{"formula": "rhombohedral Cu2TeS", "sg": "#160", "xc": "r2SCAN", "atomic volume [Å^3/atom]": 20.7}
{"formula": "orthorhombic Ba-Ag-In compound BaAg3In2", "sg": "#63", "xc": "r2SCAN", "atomic volume [Å^3/atom]": 25.6}
{"formula": "tetragonal Sc-Ti-Rh compound ScTiRh", "sg": "#129", "xc": "r2SCAN", "atomic volume [Å^3/atom]": 17.1}
{"formula": "monoclinic Tl2ThAs2O6", "sg": "#12", "xc": "r2SCAN+rVV10", "atomic volume [Å^3/atom]": 19.5}
{"formula": "cubic Fr2SCl6", "sg": "#225", "xc": "r2SCAN+rVV10", "atomic volume [Å^3/atom]": 30.3}
{"formula": "monoclinic hafnium zirconium sulfide HfZr3S6", "sg": "#12", "xc": "r2SCAN", "atomic volume [Å^3/atom]": 20.3}
{"formula": "monoclinic Ba-Ca-Ag compound BaCa3Ag2", "sg": "#12", "xc": "r2SCAN", "atomic volume [Å^3/atom]": 35.2}
{"formula": "tetragonal Hf-Cu compound Hf5Cu3", "sg": "#123", "xc": "r2SCAN", "atomic volume [Å^3/atom]": 18.1}
{"formula": "rhombohedral rubidium potassium gold phosphide RbK2Au3P2", "sg": "#166", "xc": "r2SCAN+rVV10", "atomic volume [Å^3/atom]": 26.4}
{"formula": "Cu2CdTe3O8Cl2", "sg": "P2/c", "xc": "r2SCAN+rVV10", "atomic volume [Å^3/atom]": 16.4}
{"formula": "trigonal lithium indium neptunium bromide LiInNpBr6", "sg": "#163", "xc": "r2SCAN+rVV10", "atomic volume [Å^3/atom]": 33.0}
{"formula": "BaMg4Si3", "sg": "P4/mmm", "observed": "volume 22.90 Å³/atom (293 K, diffraction)", "xc": "r2SCAN", "atomic volume [Å^3/atom]": 22.8}
{"formula": "orthorhombic titanium niobium antimonide TiNb2Sb", "sg": "#40", "xc": "r2SCAN", "atomic volume [Å^3/atom]": 18.1}
{"formula": "monoclinic indium hafnium fluoride In3HfF9", "sg": "#9", "xc": "r2SCAN", "atomic volume [Å^3/atom]": 19.0}
{"formula": "tetragonal lead gold sulfide PbAu2S4", "sg": "#88", "xc": "r2SCAN", "atomic volume [Å^3/atom]": 22.4}
{"formula": "tetragonal Ti-Pd-In compound Ti2PdIn", "sg": "#123", "xc": "r2SCAN", "atomic volume [Å^3/atom]": 17.4}